Computed values

PBE+D3(BJ) run on 3R-NbSe₂ in R3m, rhombohedral, nanosheet, 1 ML finished: work function = 5.5 eV; vs measured: NbSe2 (P63/mmc): work function 5.9 eV